Li$_{2}$Ni$_{3}$SiO$_{6}$ (#12) was studied in DFT (r2SCAN), where its maximum atomic magnetic moment μ$_{max}$ equals 1.60 Bohr magnetons, its saturation magnetization equals 0.00 T and its energetic preference for ferromagnetism over the lowest-lying alternative ordering equals -64.8 meV per magnetic atom.

Within DFT (r2SCAN), MnFeS$_{2}$ (#164) is found to have an atomic volume of 16.0 Å³ per atom.

Within r2SCAN+rVV10, LiCuAsP$_{3}$ (#4) is found to have a G-modulus of 37 GPa and an elastic modulus of 95 GPa.

magnesium molybdate (#216) was studied in DFT (r2SCAN), where its total magnetic moment per atom equals 0.00 Bohr magnetons per atom.

Within DFT (r2SCAN), TlCdO$_{2}$ (#123) is found to have a B$_{0}$ of 125 GPa.

Within a learned potential, harmonic, on a structure that the potential relaxed and DFT didn't, Ni$_{5}$CuGeSi (#123) (element: Ge) is found to have a lowest Γ-point optical phonon frequency from a machine-learned potential (negative if imaginary) of 143 cm^-1, a maximum phonon frequency at Γ from a machine-learned interatomic potential (no NAC) of 315 cm^-1, a lowest vibrational wavenumber among modes that double the unit cell (machine-learned force field, negative when imaginary) of 75 cm^-1, a frequency of the most unstable phonon mode with a machine-learned interatomic potential (negative, or 0 if all modes are stable) of 0 cm^-1, a maximum phonon frequency (machine-learning potential) of 328 cm^-1 and a MLIP-predicted mean phonon wavenumber of 205 cm^-1.

Sr$_{2}$LaCu$_{3}$O$_{6}$ (#63) was studied in DFT (r2SCAN), where its calculated density equals 5.76 g/cm^3, its E$_{compound}$ − E$_{competing}$ phases equals 85 meV/atom, its cohesion energy equals 5.07 eV/atom and its electronic density of states at the Fermi level N(E$_{F}$) equals 0.09 per eV per atom.

Within DFT (r2SCAN), ScMo$_{2}$ (#194) is found to have a total magnetic moment per atom of 0.00 Bohr magnetons per atom.

LuZrCdTl$_{5}$ (#99) was studied in DFT (r2SCAN), where its enthalpy of formation equals -0.07 eV/atom.

BaThIr$_{2}$Si$_{6}$ (#99) was studied in r2SCAN, with independent particles, where its extinction coefficient k of the film at 193 nm equals 2.34, its film n at 193 nm equals 1.71 and its film thickness required to reach an optical density of 3 at 193 nm equals 46 nm.

Sc$_{3}$Zr$_{4}$Tc$_{16}$Al (#156) was studied in DFT (PBEsol), where its computed band gap equals 0.00 eV.

Within DFT (r2SCAN), WTe$_{9}$O$_{30}$ (#148) is found to have an atomic volume of 11.6 Å³ per atom.

Within DFT (r2SCAN), Sc$_{2}$Co (#140) is found to have a B$_{0}$ of 75 GPa.

ZnGaSnAs$_{3}$ (#20) was studied in hybrid DFT (HSE06), where its computed E$_{g}$ (direct) equals 0.89 eV.

ZnBe4Se5 (R3m) was studied in r2SCAN+rVV10, where its calculated density equals 4.55 g/cm^3, its E$_{compound}$ − E$_{competing}$ phases equals 27 meV/atom and its cohesion energy equals 3.97 eV/atom.

Within DFT (r2SCAN), Os$_{2}$TiSi (#225) is found to have a B$_{0}$ of 299 GPa.

Hf$_{6}$WO$_{6}$N$_{6}$ (#148) was studied in DFT (r2SCAN), where its atomic volume equals 11.7 Å³ per atom.

Within DFT (LDA), MgCoB4 (Cmmm) is found to have a B$_{0}$ of 223 GPa.

Within r2SCAN's bands fitted to HSE06's (with spin-orbit coupling), CsCu$_{3}$O$_{2}$ (#164) (temperature: 300, bands: hse06, carriers: holes, doping: 19) is found to have an E$_{g}$ used (HSE06+SOC) of 2.76 eV.

Within DFT (r2SCAN), Sc$_{2}$Hf$_{3}$N$_{4}$ (#164) is found to have a G-modulus of 144 GPa and an elastic modulus of 354 GPa.

Within the bands' velocities (r2SCAN, with PBEsol's spin-orbit correction), Hf$_{3}$C$_{2}$O (#164) (spin-orbit: if heavy) is found to have a Drude plasma energy at the r2SCAN level, with any correction for the spin-orbit interaction of 4.89 eV.

HfTeS (#12) (temperature: 300, bands: hse06) was studied in Boltzmann transport with scattering in proportion to the density of states (r2SCAN's bands fitted to HSE06's, with spin-orbit coupling), where its undoped Seebeck coefficient at room temperature (scattering rate proportional to the DOS) equals 78 uV/K.

LiHoMgWN$_{4}$ (#14) was studied in a symmetry test for piezoelectricity, where its maximum thickness-mode coupling k_t² for longitudinal bulk acoustic waves equals 0.0 %, its maximum longitudinal piezoelectric strain coefficient equals 0.0 pC/N, its magnitude of the longitudinal piezoelectric coefficient d$_{33}$ along c equals 0.0 pC/N, its piezoelectric coefficient e$_{33}$ along the direction of its maximum equals 0.00 C m⁻², its max. clamped-film piezoelectric constant e31,f equals 0.00 C m⁻² and its g$_{33}$,max equals 0.0 mV m/N.

ordered Zr$_{0.5}$Ti$_{0.5}$O$_{2}$ (#5) was studied in DFT (r2SCAN), where its enthalpy of formation equals -3.48 eV/atom. Experiment gives ZrTiO4 (alloy, Pbcn) a formation enthalpy of -2024 kJ/mol (298.15 K, oxide-melt solution calorimetry).